KGd(CO3)F2 (Fddd): theory against experiment

Volume. Calculations give 13.31 Å³/atom with r2SCAN. Measurements give 13.38 Å³/atom (diffraction).